First-principles data

Crystal	Space group	System	measured	Theory	Remark	Result
Te-I	-	-	volume 33.94 Å³/atom (diffraction)	PBE+D3(BJ)	-	mean atomic volume 32 Å^3/atom
Pb4Sn2Se4TeS	Amm2	-	-	GGA-PBEsol	-	mean atomic volume 28 Å^3/atom
MgZn2O3	I-4m2	+1% biaxial strain in the (100) plane	MgZn2O3 (alloy, P63mc): band gap 3.99 eV (film, optical transmission)	SCAN	-	calculated min. direct gap 1.825 eV
NiAs-type NiBi	P63/mmc	+2% uniaxial strain along [0001], other dimensions held	-	r²SCAN	-	density of states N(E) averaged over approximately E_F ± 0.2 eV 0.620 states/eV per atom; avg. Fermi velocity v_F 6.428 10⁵ m/s; strain energy E_s 3.170 meV per atom; uniaxial tensile stress (negative in compression) 2.603 GPa
wurtzite AlN	P63mc	on the lattice of GaN	unstrained AlN (P63mc): static permittivity 8.8 (298 K)	r²SCAN	-	static relative permittivity 9
InTe	-	two-dimensional crystal, on the lattice of InSe	-	LDA	without LO-TO splitting	top zone-centre optical mode 231 cm⁻¹
Ga8P3As5	P2	-1.5% uniaxial strain along [100]	-	GFN1-xTB (tight binding)	-	mean atomic volume 23 Å^3/atom
wurtzite InP	P63mc	-	InP (P63mc): band gap 1.42 eV (nanostructure, 300 K, photoluminescence)	GGA-PBEsol	-	calculated min. direct gap 0.632 eV
Ga3Al2P5	I-4m2	-	-	GGA-PBE	-	mean atomic volume 21 Å^3/atom
In3Ga2Sb5	Cm	+2.4% uniaxial strain along [100], other dimensions held	-	r²SCAN	-	⟨d_NN⟩ 2.749 Å; smallest first-neighbour distance of gallium 2.681 Å; distance from gallium to the furthest atom in its first coordination sphere 2.727 Å
SrEu	Cmmm	+4.5% shear strain between [010] and [001]	-	GGA-PBEsol	-	total magnetic moment per atom 0.0 μ_B/atom
NbZrTiO6	P3m1	-	-	WC	-	total magnetic moment per atom 0.1 μ_B/atom
Na2Zn2O3	P21/c	-	-	GGA-PBEsol	-	hole conductivity effective mass (directional harmonic mean) 0.638 m₀
Ag5SbS4	Cmc21	-1% biaxial strain in the (010) plane	-	GGA-PBEsol	-	distance from sulfur to the furthest atom in its first coordination sphere 2.860 Å; (010) out-of-plane strain 1.217 %
Ge3Si7	Cm	-	-	GGA-PBE	-	lattice constant a 20.41 Å; unit-cell edge length b 3.931 Å; lattice constant c 5.551 Å; theoretical density 3.211 g/cm³; ⟨d_NN⟩ 2.388 Å; angle between the a and c axes of the conventional cell 105.8 degrees
Ba2LaSbO6	R-3	-	-	PBE0@PBE	-	calculated min. direct gap 6.427 eV
MgY2O4	I4/mmm	-	-	AM05	-	mean atomic volume 12 Å^3/atom
GeBi2S2Te2	R3m	-	-	LDA	-	enthalpy of formation -0.1 eV/atom
GeSi3	R3m	+2% biaxial strain in the (0001) plane	-	GGA-PBEsol	-	lattice constant a 3.966 Å; lattice constant c 18.88 Å; theoretical density 3.040 g/cm³; ⟨d_NN⟩ 2.381 Å; smallest first-neighbour distance of silicon 2.353 Å; distance from silicon to the furthest atom in its first coordination sphere 2.423 Å
MoAs	P63/mmc	-	-	SevenNet-0 (machine-learned potential)	-	enthalpy of formation -0.2 eV/atom
Cu2InAlO4	P-3m1	-	-	GGA-PBEsol	-	mean atomic volume 12 Å^3/atom
SnTeO5	Amm2	-	-	SevenNet-l3i5 (machine-learned potential)	without LO-TO splitting	top zone-centre optical mode 849 cm⁻¹
WMoS3Se	-	two-dimensional crystal	-	r²SCAN	doubtful	CBM depth below vacuum 3.7 eV
Li2HgSiTe4	I-42m	-	-	GGA-PBEsol	-	mean atomic volume 30 Å^3/atom
perovskite-type RbNbO3	Amm2	-	-	GW (G₀W₀@PBE)	-	calculated electronic band gap 3.5 eV
orthorhombic NaOH	-	+1.5% biaxial strain in the (001) plane	-	PET-OMat-S (machine-learned potential)	-	strain energy E_s 0.855 meV per atom; average of the two in-plane principal stresses (tension taken as positive) 0.799 GPa
LiInO2	R-3m	-1.5% uniaxial strain along [0001]	-	PET-OMAD-S (machine-learned potential)	without LO-TO splitting	top zone-centre optical mode 475 cm⁻¹
GeSn2N4	R3m	-	-	rev-vdW-DF2	-	mean atomic volume 13 Å^3/atom
hcp Au	P63/mmc	started as hcp	Au (phase not stated): band gap 0 eV (a metal, no gap)	PBE+D3(BJ)+SOC	-	calculated electronic band gap 0.0 eV
Hf2Ru2AsP	P-6	-1% biaxial strain in the (0001) plane	-	LDA	-	calculated electronic band gap 0.0 eV
Al4AsPSe3	P-6m2	-	-	GGA-PBE	-	mean atomic volume 22 Å^3/atom
SiGe	Pmma	-	-	GFN1-xTB (tight binding)	-	lowest q = 0 optical phonon frequency ν_opt (minus sign if imaginary) 82.80 cm⁻¹